Calculated properties

CaBa$_{3}$S$_{4}$ in P4/mmm
functional: HSE06
calculated energy gap: 3.07 eV

PbBa$_{2}$Se$_{4}$ in I4/mmm
functional: OFR2
calculated energy gap: 0.00 eV

InHgTeI in P3m1, biaxially strained by +0.8% in the (0001) plane
functional: optB88-vdW
calculated energy gap: 0.56 eV

TlNaKPO$_{4}$ in I$\bar{4}$
functional: r2SCAN+D3(BJ)
calculated energy gap: 3.95 eV

PdHf$_{2}$Si$_{2}$ in C2/m, with the lattice vectors of Hf$_{2}$CoSi$_{2}$
functional: r2SCAN
calculated energy gap: 0.00 eV

WMoS4 in P-6m2, P-6m2 order with 50% unlike pairs
functional: GFN1-xTB (tight binding)
remark: doubtful: it relaxed to a cell whose proportions differ from the given one's by over 8%
calculated energy gap: 1.24 eV
measured: WMoS4 (alloy, P63/mmc): band gap 1.4 eV (photoluminescence at ambient conditions)

Al$_{5}$InAs$_{3}$P$_{3}$ in P3m1, -2.25% uniaxial deformation along [11$\bar{2}$0]
functional: HSE06
calculated energy gap: 1.03 eV

Sn$_{2}$Pt$_{3}$NiLa$_{4}$ in Cm, biaxially strained by -1% in the (010) plane
functional: r2SCAN+rVV10
calculated energy gap: 0.00 eV

C10H10Cl2CdN6O2 in P-1
functional: GW (G₀W₀@r2SCAN)
calculated energy gap: 5.27 eV

RhRuZr$_{6}$ in I4/mmm, biaxially strained by -1.2% in the (001) plane
functional: HSE06
calculated energy gap: 0.00 eV

Al$_{5}$P$_{2}$As$_{2}$Sb in R3m, with the lattice vectors of Ga$_{5}$P$_{2}$As$_{2}$Sb
functional: HSEsol
calculated energy gap: 0.85 eV

Ga$_{6}$AsP$_{5}$ in C222, +0.8% uniaxial deformation along [010]
functional: PBEsol
calculated energy gap: 1.36 eV

Si$_{6}$H$_{16}$O$_{4}$P$_{2}$ in P$\bar{1}$
functional: HSE06+D3(BJ)
calculated energy gap: 4.58 eV

Ag$_{15}$P$_{4}$S$_{16}$Cl$_{3}$ in I$\bar{4}$3d, biaxially strained by +1.5% in the (110) plane
functional: HSE06
calculated energy gap: 2.45 eV

Li$_{2}$Na$_{2}$SeTe in P4mm
functional: rSCAN
calculated energy gap: 2.61 eV

Rh$_{3}$Cr$_{2}$ in I4/mmm, strained +2.25% in shear between [110] and [001]
functional: PBEsol+DMFT
calculated energy gap: 0.00 eV

HgFe$_{5}$ in Cmmm
functional: HISS
calculated energy gap: 0.00 eV

Pd$_{4}$Pt$_{3}$Fe$_{4}$Mn in Pmmm, strained +3% in shear between [100] and [010]
functional: PBEsol
remark: not the ground state
calculated energy gap: 0.00 eV

Ga$_{4}$Al$_{3}$InAs$_{6}$Bi$_{2}$ in Cm
functional: HSE12
calculated energy gap: 0.74 eV

AuSn in R$\bar{3}$m
functional: PBEsol
calculated energy gap: 0.00 eV
measured: AuSn (B8_1, P63/mmc): band gap 0 eV (a metal, no gap)

Ag3AsS4 in Pmn21, +6.75% shear strain between [100] and [010]
functional: MS-B86bl
calculated energy gap: 0.81 eV

AlF2Br in C2/m
functional: GLLB-SC
calculated energy gap: 8.03 eV

Ti$_{3}$WO$_{8}$ in Immm, biaxially strained by -1.2% in the (001) plane
functional: PBEsol
calculated energy gap: 0.00 eV

Zr4TaC4 in I4/m
functional: PBEsol
calculated energy gap: 0.00 eV

Pd$_{2}$CaBaSi$_{2}$ in P4mm
functional: HSE06
calculated energy gap: 0.00 eV

C$_{10}$H$_{24}$N$_{2}$NiO$_{6}$ in C2, pressure: 1 GPa
functional: PBEsol+DMFT
calculated energy gap: 4.23 eV

Al$_{2}$PtRu$_{2}$IrMn$_{2}$ in P$\bar{4}$m2, with the lattice vectors of Mn$_{2}$IrCo$_{2}$PtAl$_{2}$
functional: PBEsol
calculated energy gap: 0.00 eV

InTi$_{4}$N$_{2}$S in P$\bar{6}$m2, +2.4% (11$\bar{2}$0) biaxial strain, out-of-plane dimension fixed
functional: PBEsol
calculated energy gap: 0.00 eV

CuAu-ordered Ga$_{2}$PAs in P$\bar{4}$m2
functional: GW (G₀W₀@PBEsol)
calculated energy gap: 1.65 eV
measured: Ga2PAs (alloy, F-43m): band gap 2.0 eV (300 K)

C$_{3}$H$_{20}$Cl$_{2}$N$_{2}$O$_{5}$Pt in P$\bar{1}$, pressure: 0.5 GPa
functional: HSE06+D3(BJ)
calculated energy gap: 3.76 eV

C$_{10}$H$_{8}$N$_{6}$ in P2$_{1}$, pressure: 0.5 GPa
functional: HISS
calculated energy gap: 5.17 eV

Rb2PdH6 in Fm-3m, +1% biaxial strain in the (001) plane, other dimensions held
functional: GW (G₀W₀@r2SCAN)
calculated energy gap: 6.19 eV